Compound & Symmetry & System & lab value & Theory & Remark & Result \\
\hline
Ag7Co & I4/mmm & - & - & r2SCAN & - & transverse elastic wave velocity in the polycrystal 1.640 km/s; elastic-constant Debye temperature TD 215.6 K \\
FeLuSi & Pnma & - & - & mBEEF & doubtful: a missing or small moment may come from starting with too little spin, or none & enthalpy of formation -0.4 eV atom⁻¹ \\
C12H12Br2Cl2AuN2 & P-1 & uniaxial strain ∥ [100]: -1.2% & - & r2SCAN+rVV10 & - & atomic volume 12 A^3/atom \\
C2H2N2S & Pnma & - & - & HSE06+D3(BJ) & - & computed Eg (direct) 3.212 eV \\
strontium plumbate & Pm-3m & - & SrPbO3 (Pnma): volume = 14.54 Å³/atom (diffraction) & r2SCAN+rVV10 & - & atomic volume 15 A^3/atom \\
Be3Cd3S2Se4 & P3m1 & - & - & SevenNet-0 (machine-learned potential) & - & elastic tensor component C44 16.81 GPa; Poisson's ratio (Voigt–Reuss–Hill average) 0.354; polycrystalline longitudinal elastic wave velocity vl 4.300 km/s; transverse elastic wave velocity in the polycrystal 2.043 km/s; elastic-constant Debye temperature TD 243.9 K \\
AgCsO2 & Pmmm & - & - & GW (G0W0 from r2SCAN) & - & computed E_gap 2.4 eV \\
Au3Ni & I4/mmm & - & - & rMS-RPBEl & - & atomic volume 16 A^3/atom \\
β-lead(II) oxide & Pbcm & - & PbO (P4/nmm): smallest direct gap = 2.84 eV (300 K, optical absorption) & MGGAC & - & computed Eg (direct) 3.026 eV \\
CoPd2PtSe6 & R-3 & - & - & r2SCAN & - & near-Fermi-level density of states (DOS, window half-width ≈ 0.2 eV) 0.500 states/eV per atom \\
TiSn2S4Se2 & P3m1 & - & - & r2SCAN+D3(BJ) & - & enthalpy of formation -0.8 eV atom⁻¹ \\
AgBSe2 & C2/c & - & - & r2SCAN & - & atomic volume 19 A^3/atom \\
NbLiSe3 & R-3 & - & - & SCAN+rVV10 & - & computed Eg (direct) 0.986 eV \\
Ga4NPAs2 & I-42m & - & - & PBEsol & - & enthalpy of formation -0.2 eV atom⁻¹ \\
Mo2CrN & P63/mmc & - & - & AM05 & - & near-Fermi-level density of states (DOS, window half-width ≈ 0.2 eV) 1.067 states/eV per atom; spin polarization around the Fermi energy -13.95 %; largest local spin magnetic moment μ_spin 1.131 μB \\
Zn5Hg3S6Se2 & P3m1 & -1.6% equibiaxial strain in (0001) & - & r2SCAN & - & atomic volume 22 A^3/atom \\
Pb4SSe2Te & F222 & - & - & GFN1-xTB (tight binding) & without LO-TO splitting & ω_max(Γ) 222 cm-1 \\
platinum diselenide & P21/c & - & - & vdW-DF2 & doubtful: it includes the strain energy of another functional's geometry & enthalpy of formation -0.1 eV atom⁻¹ \\
PbZn2Se4 & I-42m & - & - & PBEsol & - & lowest optical phonon frequency at Γ (imaginary shown as negative) 59.19 cm-1 \\
AgCuP2O4 & P1 & - & - & evGW0@PBEsol & - & computed Eg (direct) 4.753 eV \\
InLaNa2Se4 & P2/m & in the unit cell of Na2LaBiSe4 & - & r2SCAN0 & - & computed Eg (direct) 2.206 eV \\
BaSrZr2O6 & Amm2 & +2% biaxial strain in the (100) plane & - & PBEsol & - & a-axis length 8.220 angstrom; unit-cell parameter b 5.995 angstrom; lattice parameter c 6.012 angstrom; D_calc 5.643 g/cm3; avg. NN distance rNN 2.192 angstrom; shortest Ba nearest-neighbour distance 2.836 angstrom \\
MgSrBaH6 & P3m1 & - & - & PBEsol & - & atomic volume 13 A^3/atom \\
cesium uranate & Cmmm & - & - & HSE06+BSE & doubtful & binding energy Eb of the lowest-energy direct exciton 2.050 eV; lowest bright exciton energy 2.806 eV \\